Calculated properties

CrB-type yttrium monosilicide (space group Cmcm), -4.5% strain applied along the [010] axis; DFT-PBEsol; V/N 20.4 Å^3/atom
CuKNa₄O₂Se (space group P4/mmm), -1.5% strain applied along the [001] axis; DFT (LDA); V/N 19.4 Å^3/atom
Hf3ZrO8 (space group P-4m2), -1.5% biaxial strain in the (100) plane; TM; V/N 10.9 Å^3/atom
In2Al3P4Sb (space group R3m), -1% biaxial strain in the (11-20) plane; DFT-HSE06; V/N 23.9 Å^3/atom
In₂Ni₃W (space group P4/mmm); SCAN+rVV10; V/N 14.1 Å^3/atom
C₃Si₅ (space group R3m), -2% strain applied along the [0001] axis; MACE-MPA-0 (machine-learned potential); V/N 12.2 Å^3/atom
MgPd₃Pt₂ (space group P3̄m1); DFT-HSE06; V/N 15.2 Å^3/atom
BiBr₆CsSr (space group P312); CAM-B3LYP; V/N 46.8 Å^3/atom
calcium carbonate (space group Imm2); SevenNet-0 (machine-learned potential); V/N 12.4 Å^3/atom; vs experiment: CaCO3 (R-3c): volume = 12.25 Å³/atom (diffraction)
ordered Ga₀.₇₅Al₀.₂₅P₀.₂₅As₀.₇₅ (space group Pmm2), (001) biaxial strain, ε = +1%; GFN1-xTB (tight binding); V/N 23.3 Å^3/atom
PbSiSnSr₂ (space group Pm); PBEsol+D3; V/N 29.4 Å^3/atom
Au₉InSb₂ (space group P3̄m1); DFT-r2SCAN; V/N 19.2 Å^3/atom
silver phosphate (space group I4̄2m); DFT (LDA); V/N 13.4 Å^3/atom; vs experiment: Ag3PO4 (P-43n): volume = 13.68 Å³/atom (diffraction)
Ga2S2Te (space group Cc); SCAN+rVV10; V/N 25.3 Å^3/atom
LaSn₂ (space group P3̄m1); vdW-DF2; V/N 34.9 Å^3/atom
ordered Cd₀.₂₅Zn₀.₇₅S₀.₇₅Te₀.₂₅ (space group P3m1); DFT-r2SCAN; V/N 23.2 Å^3/atom
ordered Si₀.₅Ge₀.₂₅Sn₀.₂₅ (space group R3m), (0001) biaxial strain, ε = +2.4%; GFN1-xTB (tight binding); V/N 25.4 Å^3/atom
CdHfScZn (space group P4mm); r2SCAN+rVV10; V/N 19.4 Å^3/atom
Ge₂Si₂TaV (space group C2/m); SOGGA; V/N 14.2 Å^3/atom
Au₅Mo (space group Cmmm); DFT-r2SCAN (remark: not the ground state); V/N 17.6 Å^3/atom
Al₂Se₂Te₃ (space group Cm); PET-OMAD-S (machine-learned potential); V/N 27.7 Å^3/atom
ordered Mg₀.₆Zn₀.₄S₀.₄Se₀.₂Te₀.₄ (space group Cm); PET-OMat-S (machine-learned potential); V/N 26.4 Å^3/atom
lanthanum nitride (space group P6₃/mmc); DFT-r2SCAN; V/N 18.4 Å^3/atom; vs experiment: LaN (Fm-3m): volume = 18.30 Å³/atom (diffraction)
BaLaN₄ (space group C2); r2SCAN+SOC; V/N 16.3 Å^3/atom